| Compound | Space group | Case | Method | Remark | Result | experimental value |
|---|---|---|---|---|---|---|
| K2Li8TaNbO10 | P1 | +0.8% biaxial strain in the (010) plane | SevenNet-0 (machine-learned potential) | - | strain energy 0.706 meV/atom; half-trace of the in-plane stress tensor (compression negative) 1.225 GPa | - |
| ordered CdTe$_{0.5}$Se$_{0.5}$ | #115 | (001) biaxial strain, ε = -3% | bond-order (force field) | - | strain energy 9.140 meV/atom; half-trace of the in-plane stress tensor (compression negative) -1.672 GPa | - |
| LuAl$_{3}$O$_{6}$ | #146 | in the unit cell of GaAl$_{3}$O$_{6}$ | HSE06@PBE | - | calculated direct gap E$_{g}$,dir 8.015 eV | - |
| VTaO4 | Cmmm | at 5 GPa | PBEsol | - | average DOS within approximately ±0.2 eV of the Fermi level 0.553 states/eV per atom; spin polarization around the Fermi energy 87.08 %; highest spin magnetic moment among all atomic sites 1.639 μB | - |
| WPtTe$_{4}$ | #164 | - | SCAN | - | calculated band-gap energy 0.00 eV | - |
| CdZn$_{2}$ | #191 | - | revPBE | - | elastic modulus C$_{33}$ 65.90 GPa; elastic modulus C$_{44}$ 2.64 GPa; Poisson's ratio from the Hill-averaged bulk and shear moduli 0.406 | - |
| TiMoN$_{2}$ | #187 | pressure: 4 GPa | r2SCAN+rVV10 | - | average DOS within approximately ±0.2 eV of the Fermi level 0.544 states/eV per atom; average Fermi velocity 2.472 10⁵ m/s | - |
| ordered Ti$_{0.75}$Hf$_{0.25}$Si | #47 | - | PBEsol | - | density 6.070 g cm⁻³; average nearest-neighbor distance 2.630 Å; lattice constant a 3.682 Å; lattice parameter b 4.236 Å; lattice parameter c 7.620 Å; average nearest-neighbor distance at the 12-coordinate Hf site 2.793 Å | - |
| BaSrZr2O6 | Pmm2 | -1.5% uniaxial strain along [001] | PBEsol | - | electron effective mass m* 0.52 m₀ | - |
| WVO$_{4}$ | #14 | ε$_{biax}$ = +1.6% in the (010) plane, all other strains zero | PBE | - | average DOS within approximately ±0.4 eV of the Fermi level 0.537 states/eV per atom; spin polarization around the Fermi energy 36.51 %; highest spin magnetic moment among all atomic sites 1.947 μB; strain energy 6.287 meV/atom; half-trace of the in-plane stress tensor (compression negative) 6.090 GPa | - |
| corundum-type chromia | - | - | PBE+U | - | highest spin magnetic moment among all atomic sites 2.810 μB | ordered moment 2.8 μB (corundum, for Cr, neutron diffraction) |
| GaAlO$_{3}$ | #148 | (10$\bar{1}$0) biaxial strain, ε = +2.4% | PBE | - | lattice parameter c 13.73 Å; density 4.941 g cm⁻³; average nearest-neighbor distance 1.912 Å; min. Al–1NN distance 1.891 Å; longest Al bond length in the first coordination shell 2.014 Å; (10$\bar{1}$0) out-of-plane strain -1.556 % | - |
| ordered In$_{0.5}$Al$_{1.5}$O$_{3}$ | #148 | - | r2SCAN+D3(BJ) | - | electron effective mass m* 0.39 m₀ | - |
| InGa$_{2}$N$_{3}$ | #156 | - | HSE06 | - | calculated direct gap E$_{g}$,dir 1.420 eV | - |
| rutile germanium dioxide | #136 | starting from the rutile prototype | PBE | - | lattice constant a 4.486 Å; lattice parameter c 2.908 Å; density 5.937 g cm⁻³; average nearest-neighbor distance 1.901 Å; d$_{min}$(Ge–any atom) 1.901 Å | a = 4.396 Å (298 K, X-ray powder diffraction), density 6.239 g/cm³ (α, tetragonal, 293 K) |
| stannite copper cadmium tin sulfide | #121 | - | PBEsol | - | density 4.865 g cm⁻³; average nearest-neighbor distance 2.335 Å; lattice constant a 5.537 Å; lattice parameter c 10.83 Å; average nearest-neighbor distance at the 4-coordinate Cd site 2.528 Å | density 4.778 g/cm³ (stannite, 300 K, X-ray), a = 5.586, c = 10.83 Å (298 K) |
| antiferrodistortive strontium titanate | - | - | PBEsol | - | lattice constant a 5.496 Å; lattice parameter c 7.816 Å; density 5.162 g cm⁻³; average nearest-neighbor distance 2.088 Å | a = 5.51, c = 7.798 Å (tetragonal, below 105 K); SrTiO3 (perovskite, Pm-3m): density 5.12 g/cm³ (from unit-cell volume) |
| InBP$_{2}$ | #160 | (10$\bar{1}$0) biaxial strain, ε = +1.5% | PBE | - | (10$\bar{1}$0) out-of-plane strain -1.093 % | - |
| K$_{8}$SeO$_{3}$ | #221 | - | PBE+D3(BJ) | - | frequency of the lowest Γ-point optical mode (negative values denote imaginary frequencies) -41.55 cm^-1 | - |
| Sr$_{2}$ZrHfO$_{6}$ | #123 | - | PBEsol | - | average volume per atom 14.0 A^3/atom | - |
| MgZnHF$_{3}$ | #63 | - | PBE | doubtful: it includes the strain energy of another functional's geometry | ΔH$_{f}$ -2.19 eV atom⁻¹ | - |
| spinel Sn3N4 | Fd-3m | - | r²SCAN | - | frequency of the lowest Γ-point optical mode (negative values denote imaginary frequencies) 106.2 cm^-1 | - |
| NiIn$_{2}$SnO$_{6}$ | #187 | (0001) biaxial strain, ε = +2.4% | PBEsol | - | (0001) out-of-plane strain -2.195 % | - |
| Ti$_{2}$AgCu | #99 | - | EAM (force field) | doubtful: it relaxed to a cell whose proportions differ from the given one's by over 8%; without LO-TO splitting | highest phonon wavenumber at q = 0 (without LO–TO splitting) 264 cm^-1 | - |